cubic HfSTe (F4̄3m, No. 216) / DFT-LDA / V/N 25.9 Å³ per atom
marcasite-type FeSe₂, +2.4% (100) biaxial strain / PET-MAD-S 1.6 (machine-learned potential) / V/N 17.1 Å³ per atom; vs measured: unstrained FeSe2 (Pnnm): volume = 16.51 Å³/atom (148 K, diffraction)
face-centered cubic Pt / DFT (PBEsol) / V/N 15.0 Å³ per atom; vs measured: volume = 15.08 Å³/atom (diffraction)
cubic Sc₄CuAu₃ (Im3̄m, No. 229) / AM05 / V/N 18.2 Å³ per atom
GeSi3 (Fmm2) / r2SCAN meta-GGA / V/N 21.8 Å³ per atom
Mo (Im-3m) / r2SCAN meta-GGA / V/N 15.6 Å³ per atom; vs measured: volume = 15.58 Å³/atom (diffraction)
cubic ScNi (Pm3̄m, No. 221), P = 12 GPa / DFT-LDA / V/N 13.5 Å³ per atom; vs measured: ScNi (Pm-3m) at ambient pressure: volume = 15.94 Å³/atom (diffraction)
cubic MoRu₂Al (Fm3̄m, No. 225) / r2SCAN meta-GGA / V/N 14.1 Å³ per atom
CaF2 (Fm-3m), -2% biaxial strain in the (001) plane / DFT (PBE) / V/N 13.6 Å³ per atom; vs measured: unstrained CaF2 (Fm-3m): volume = 13.50 Å³/atom (100 K, diffraction)
γ-MoC (P-6m2) / DFT (PBE) / V/N 10.4 Å³ per atom
fluorite-type PtGa₂ (Fm3̄m, No. 225) / DFT (PBE) / V/N 18.1 Å³ per atom; vs measured: volume = 17.21 Å³/atom (diffraction)
ZrNbC2 (P4/mmm), 1 + 1 superlattice / DFT-LDA / V/N 11.6 Å³ per atom
trigonal Cs₂PdC₂ (P3̄m1, No. 164) / DFT (PBE) / V/N 30.3 Å³ per atom; vs measured: volume = 29.02 Å³/atom (diffraction)
zinc-blende AlAs (F-43m), at 2 GPa / DFT-LDA / V/N 22.1 Å³ per atom; vs measured: AlAs (F-43m) at ambient pressure: volume = 22.67 Å³/atom (diffraction)
TaRuRhCu (P4mm) / DFT (PBEsol) / V/N 14.0 Å³ per atom
Zr2CN (R3m) / BLYP / V/N 16.4 Å³ per atom
hexagonal Ti₃Sb (P6₃/mmc, No. 194) / PET-OMat-S (machine-learned potential) / V/N 17.9 Å³ per atom; vs measured: Ti3Sb (Pm-3n): volume = 17.76 Å³/atom (diffraction)
c-BN / r2SCAN+D3(BJ) / V/N 5.8 Å³ per atom; vs measured: volume = 5.91 Å³/atom (diffraction)
orthorhombic HfFeSi (Pnma, No. 62) / DFT-LDA / V/N 13.8 Å³ per atom
KNa3H4 (Pm-3m) / r2SCAN meta-GGA / V/N 16.3 Å³ per atom
BeZnSeTe (R3m) / DFT-LDA / V/N 21.4 Å³ per atom
wurtzite ZnSe (P63mc) / DFT-LDA / V/N 21.7 Å³ per atom; vs measured: volume = 22.39 Å³/atom (diffraction)
rock salt NaCl (Fm3̄m, No. 225) / BLYP / V/N 24.2 Å³ per atom; vs measured: volume = 22.19 Å³/atom (diffraction)
hexagonal AuGaO₂ (P6₃/mmc, No. 194) / DFT-LDA / V/N 11.6 Å³ per atom
trigonal In₂AlSb₃ (P3m1, No. 156) / PET-OMAD-S (machine-learned potential) / V/N 32.7 Å³ per atom
rhombohedral KLaS₂ (R3̄m, No. 166), +4.5% (0001) biaxial strain / DFT-LDA / V/N 28.6 Å³ per atom; vs measured: unstrained KLaS2 (R-3m): volume = 28.79 Å³/atom (300 K, diffraction)
TiInN2 (P4/nmm), 2 + 2 superlattice / DFT (PBEsol) / V/N 11.0 Å³ per atom
fluorite-type CoSi₂, P = 20 GPa / DFT (PBEsol) / V/N 11.5 Å³ per atom; vs measured: CoSi2 (Fm-3m) at ambient pressure: volume = 12.87 Å³/atom (diffraction)
antifluorite Li₂Se / PET-OMAD-S (machine-learned potential) / V/N 17.5 Å³ per atom; vs measured: volume = 18.05 Å³/atom (diffraction)
alpha-Ca / DFT (PBE) / V/N 42.2 Å³ per atom; vs measured: volume = 43.93 Å³/atom (298 K, diffraction)
B1 HfC, P = 4 GPa / DFT (PBEsol) / V/N 12.0 Å³ per atom
rock salt SrS / PET-OMat-S (machine-learned potential) / V/N 27.9 Å³ per atom; vs measured: volume = 27.27 Å³/atom (diffraction)